When wurtzite SiGe in P63mc is calculated with PBE, the volume per atom is 22.1 Å3/atom.
We ran MACE-MPA-0 (machine-learned potential) on cubic Sn<sub>5</sub>Ge<sub>3</sub> in P-43m, cubic (biaxial ε<sub>∥</sub> = -2.4%, (001) plane) and found that its volume per atom is 29.9 Å3/atom.
When tetragonal SnSiO<sub>4</sub> in I4<sub>1</sub>md, tetragonal (biaxial ε<sub>∥</sub> = +2.4%, (001) plane) is calculated with rigid-ion Morse (force field), the volume per atom is 10.6 Å3/atom.
We ran PBE on TaMo in Cmmm (+0.75% biaxial strain in the (100) plane) and found that its volume per atom is 17.0 Å3/atom.
When tetragonal MgLa<sub>2</sub>O<sub>4</sub> in I4/mmm, tetragonal (biaxial ε<sub>∥</sub> = +0.8%, (001) plane) is calculated with PBEsol, the volume per atom is 13.5 Å3/atom.
When LiAgSe in P4/nmm (+2% biaxial strain in the (001) plane) is calculated with PBE+D3(BJ), the volume per atom is 17.7 Å3/atom.
We ran SCAN on cubic PdCuNiSn in F-43m, cubic (at 7.5 GPa) and found that its volume per atom is 13.6 Å3/atom.
We ran PBE on Pt3NiSi4 in Pmc21 and found that its volume per atom is 14.6 Å3/atom.
When orthorhombic NiSi (nickel monosilicide) in Pmmn, orthorhombic (at 12 GPa) is calculated with PBEsol, the volume per atom is 10.7 Å3/atom. Measurements on NiSi (Pnma) at ambient pressure find a volume of 12.10 Å³/atom (diffraction).
When trigonal NaGe<sub>2</sub> in P-3m1, trigonal is calculated with PBE, the volume per atom is 24.5 Å3/atom.
We ran PET-MAD-S 1.6 (machine-learned potential) on 2H-germanium (at 4.5 GPa) and found that its volume per atom is 21.6 Å3/atom. When Ge (Fd-3m) at ambient pressure is measured, the volume is 22.64 Å³/atom (298 K, diffraction).
When fluorite titania is calculated with PBEsol, the volume per atom is 9.1 Å3/atom. Experimentally, TiO2 (P42/mnm) has a volume of 10.41 Å³/atom (diffraction).
We ran PBE+U on cubic GdPt<sub>4</sub>Ge<sub>12</sub> in Im-3, cubic and found that its volume per atom is 19.5 Å3/atom.
We ran PBE on tetragonal In<sub>4</sub>AsSb<sub>3</sub> in P-4m2, tetragonal (at 3 GPa) and found that its volume per atom is 32.6 Å3/atom.
When Hg5SeTe4 in Cm (-0.5% biaxial strain in the (001) plane) is calculated with PBEsol, the volume per atom is 33.3 Å3/atom.
When trigonal W<sub>2</sub>MoTaN<sub>4</sub> in P3m1, trigonal (uniaxial strain ∥ [1-100]: -3.6%) is calculated with SevenNet-l3i5 (machine-learned potential), the volume per atom is 10.4 Å3/atom.
We ran rigid-ion Morse (force field) on MgZn3O4 in Pm (Pm order with 38% unlike pairs) and found that its volume per atom is 11.7 Å3/atom.
We ran PBEsol on LiAu2 in P-3m1 and found that its volume per atom is 15.7 Å3/atom.
When cubic zinc sulphide (at 1.5 GPa) is calculated with SevenNet-l3i5 (machine-learned potential), the volume per atom is 19.8 Å3/atom. Experimentally, ZnS (F-43m) at ambient pressure has a volume of 19.09 Å³/atom (diffraction).
We ran PBE+D3(BJ) on monoclinic TaPtSe<sub>4</sub> in P2/m, monoclinic (at 1 GPa) and found that its volume per atom is 21.2 Å3/atom.
We ran rev-vdW-DF2 on trigonal Mo<sub>4</sub>SeTe<sub>7</sub> in P3m1, trigonal (uniaxial strain ∥ [1-100]: +1%) and found that its volume per atom is 25.1 Å3/atom.
When alpha-cristobalite germania in P4<sub>1</sub>2<sub>1</sub>2, tetragonal is calculated with PET-OMAD-S (machine-learned potential), the volume per atom is 14.8 Å3/atom. Measurements on GeO2 (P42/mnm) find a volume of 9.26 Å³/atom (diffraction).
When MnO2 in I41/amd is calculated with PBE (remark: not the ground state), the volume per atom is 10.6 Å3/atom. Measurements on MnO2 (P42/mnm) find a volume of 9.30 Å³/atom (diffraction).
When rhombohedral Zr<sub>3</sub>CN in R-3, rhombohedral (uniaxial strain ∥ [0001]: +1.6%) is calculated with r2SCAN, the volume per atom is 15.1 Å3/atom.
When LiNbO3-type manganese metastannate (biaxial ε<sub>∥</sub> = -1%, (0001) plane) is calculated with rigid-ion Morse (force field), the volume per atom is 11.7 Å3/atom. When unstrained MnSnO3 (R-3) is measured, the volume is 12.02 Å³/atom (diffraction).
When PtSnV2Se8 in P3m1 (+2% biaxial strain in the (0001) plane) is calculated with rev-vdW-DF2, the volume per atom is 22.5 Å3/atom.
When Ca<sub>3</sub>AsI<sub>3</sub> perovskite is calculated with r2SCAN, the volume per atom is 34.6 Å3/atom.
We ran PBEsol on δ-tungsten mononitride in P-6m2, hexagonal (uniaxial strain ∥ [1-100]: -0.5%) and found that its volume per atom is 10.1 Å3/atom. Experimentally, unstrained WN (P-6m2) has a volume of 10.23 Å³/atom (diffraction).
We ran SevenNet-0 (machine-learned potential) on Na4TaO4 in I4/m and found that its volume per atom is 15.8 Å3/atom.
When Ga3AlP4 in Cm (+1.5% biaxial strain in the (001) plane) is calculated with MACE-MPA-0 (machine-learned potential), the volume per atom is 21.3 Å3/atom.
We ran r2SCAN on monoclinic HfZrO<sub>4</sub> (HZO) in Pc, monoclinic and found that its volume per atom is 11.2 Å3/atom.
We ran MACE-MPA-0 (machine-learned potential) on orthorhombic ZnBi<sub>2</sub>O<sub>6</sub> in Pmn2<sub>1</sub>, orthorhombic (uniaxial strain ∥ [010]: +2.4%) (remark: doubtful) and found that its volume per atom is 14.4 Å3/atom.